Calculated properties

[GW (G0W0 from PBE)] wurtzite ZnO [P63mc]: calculated band gap = 2.14 eV; vs measured: band gap 3.2 eV (bulk)
[r²SCAN+D3(BJ)] indium gallium selenide (InGa3Se4) [P3m1] (remark: doubtful: it includes the strain energy of another functional's geometry): formation energy = -0.65 eV per atom
[PBE] hexagonal BaVSe3 [P63/mmc], +3% biaxial strain in the (0001) plane: strain normal to the (0001) plane = -1.506 %
[LDA] Cd3 Se1 Te2 [P3m1], -2.4% uniaxial strain along [0001] (remark: without LO-TO splitting): highest zone-center phonon = 191 cm⁻¹
[WC] Br2 Cl1 Cs1 Pb1 [P4/mmm], at 0.5 GPa: calculated smallest direct gap = 1.443 eV; vs measured: Br2 Cl1 Cs1 Pb1 (alloy, Pnma) at ambient pressure: band gap 2.59 eV
[rev-vdW-DF2] FeZnPBr [R3m] (remark: not the ground state): formation energy = -0.11 eV per atom
[SevenNet-l3i5 (machine-learned potential)] Co2Cu2Al intermetallic [I4/mmm] (remark: doubtful: it relaxed to a cell whose proportions differ from the given one's by over 8%): formation energy = -0.12 eV per atom
[PBEsol] strontium hafnium lead oxide (Sr2HfPbO6) [P4/mmm]: shear modulus (Hill average) = 80.81 GPa, Young's modulus (Hill average) = 205.5 GPa, elastic constant C11 = 305.2 GPa, elastic constant C12 = 71.90 GPa, elastic constant C13 = 73.95 GPa
[PBEsol+U+D4] magnesium zinc oxide (MgZnO2) [P3m1]: volume = 9.4 Å³ per atom
[HSE06@PBE] tetragonal BeSO4: calculated smallest direct gap = 9.012 eV
[PBEsol] Br1 K1 O3 [R3m]: static dielectric constant = 6.9; vs measured: static permittivity 7.3 (298 K, at 2 MHz)
[PBEsol] Ge1 O8 Si3 [Pmmm], +1% uniaxial strain along [100]: electron effective mass = 0.41 electron masses
[r2SCAN] AgFeC2O6 [R-3], -1% uniaxial strain along [0001] (remark: not the ground state): largest spin moment on one atom = 3.973 μB
[MACE-MPA-0 (machine-learned potential)] CaPt3O6 [Cmmm]: volume = 12.3 Å³ per atom
[PBEsol] HfNbAlC [P-3m1], on the lattice of TiNbAlC: mean distance to the nearest neighbour = 2.317 Å, mean distance from the Hf site to its 3 nearest neighbours = 2.180 Å
[PET-OMat-S (machine-learned potential)] Zr4PtZn intermetallic [C2/m], +3% uniaxial strain along [100]: volume = 20.4 Å³ per atom
[PBEsol] ZrTiSiGe [Pmm2], -3% uniaxial strain along [100]: density of states within about 0.2 eV of the Fermi level = 0.530 states/eV per atom, mean Fermi velocity = 3.756 10⁵ m/s, energy relative to the unstrained cell = 6.790 meV/atom, uniaxial stress, positive in tension = -3.983 GPa
[HSE06@PBE] indium gallium aluminum nitride (InGaAl2N4) [Cm]: calculated smallest direct gap = 2.728 eV
[WC] NbMnCoAl intermetallic [F-43m] (remark: without LO-TO splitting): highest zone-center phonon = 339 cm⁻¹
[PBE] Mg1 Pb2 S1 Se2 [Immm], +3% biaxial strain in the (010) plane: calculated band gap = 0.73 eV
[PBEsol] C1 Hf1 N5 Zr5 [P3m1], +3% uniaxial strain along [1-100]: lattice constant a = 3.300 Å, lattice constant c = 15.65 Å, density = 8.219 g/cm³, mean distance to the nearest neighbour = 2.277 Å, shortest distance from Hf to its first shell of neighbours = 2.266 Å, longest distance from Hf to its first shell of neighbours = 2.332 Å
[r²SCAN+rVV10] Sr2ZrPbO6 [Amm2]: volume = 14.6 Å³ per atom
[PBE] Cl3 Cs1 I1 Rb3 [Pm-3m]: hole mass (harmonic mean over directions) = 1.473 m_e
[PBE+D3(BJ)] Mo1 Se2 Te2 W1 [P3m1], -1% biaxial strain in the (0001) plane (remark: doubtful: the k-points may have missed a band edge, or a crossing of bands): calculated band gap = 0.64 eV